DFT results

formula  space group  case  expt.  functional  remark  result
half-Heusler PtMgSb  -  (110) plane strained biaxially by -1%  -  PET-OMat-S (machine-learned potential)  -  lowest zone-center optical phonon frequency (negative if imaginary) 121.9 1/cm
tetragonal MnPt (platinum manganese)  P4/mmm  -  a = 2.827, c = 3.669 Å (diffraction)  r2SCAN  -  ρ 14.05 g cm⁻³; mean nearest-neighbor separation 2.717 angstrom; cell parameter a 2.842 angstrom; unit-cell edge length c 3.658 angstrom; mean bond length between the Pt site and its 12 nearest neighbours 2.759 angstrom
rhombohedral AuCa₂As  R3m  in the Ba₂AuAs lattice  -  PBEsol  -  lowest zone-center optical phonon frequency (negative if imaginary) 32.74 1/cm
trigonal AlGa₄ScP₆  P3m1  -  -  r2SCAN  -  formation energy from the elements -0.6 eV per atom
rhombohedral AlInN₂  R3̄m  under 3 GPa pressure  -  PBEsol  -  lowest zone-center optical phonon frequency (negative if imaginary) 190.2 1/cm; phonon thermal conductivity κph in the plane normal to c at 300 K 14.51 W/(m K)
orthorhombic Zn₄CdSe₄Te  Imm2  under 0.5 GPa pressure  -  HSE06  -  cell parameter a 4.127 angstrom; cell parameter along the b axis 4.146 angstrom; unit-cell edge length c 29.39 angstrom; ρ 5.400 g cm⁻³; mean nearest-neighbor separation 2.510 angstrom; minimum first-shell distance around Se 2.477 angstrom
trigonal SnTiHfO₆  P312  -  -  PBEsol  -  bulk modulus B 203 GPa
In2Ga2AsSb3  Pmm2  -  -  rev-vdW-DF2  -  calculated energy band gap 0.0 eV
tetragonal Zn₂NbZr₃  P4/mmm  -  -  HSE06  -  DOS within ~0.2 eV of EF 0.785 states/eV per atom; VRH shear modulus G 25.44 GPa; VRH Young's modulus 70.73 GPa; C11 123.6 GPa; C12 119.3 GPa; C13 90.26 GPa
hafnon (hafnium orthosilicate)  -  -  formation enthalpy -2050 kJ/mol, or -3.542 eV/atom (powder, 298 K, drop solution calorimetry)  BEEF-vdW  -  formation energy from the elements -3.2 eV per atom
orthorhombic ZnCaBaAs₂  Cmc2₁  -  -  r2SCAN  -  formation energy from the elements -1.2 eV per atom
tetragonal ZnNiCoSc₃  I4/mmm  -  -  PET-OMat-S (machine-learned potential)  -  formation energy from the elements -0.4 eV per atom
orthorhombic CuCsClI  Cmcm  -  -  BEEF-vdW  -  atomic volume 36 Å³/atom
orthorhombic RuWSiGe₃  Amm2  -  -  r2SCAN  -  DOS within ~0.2 eV of EF 0.584 states/eV per atom; direction-averaged Drude plasma frequency 4.143 eV; direction-averaged ρλ 11.76 10⁻¹⁶ Ω m²
trigonal HfTi₄ZrN₆  P3m1  -  -  HSE06  -  formation energy from the elements -1.8 eV per atom
monoclinic SnHgCu₂S₂TeSe  Cm  -  -  LDA  doubtful: it includes the strain energy of another functional's geometry  formation energy from the elements -0.3 eV per atom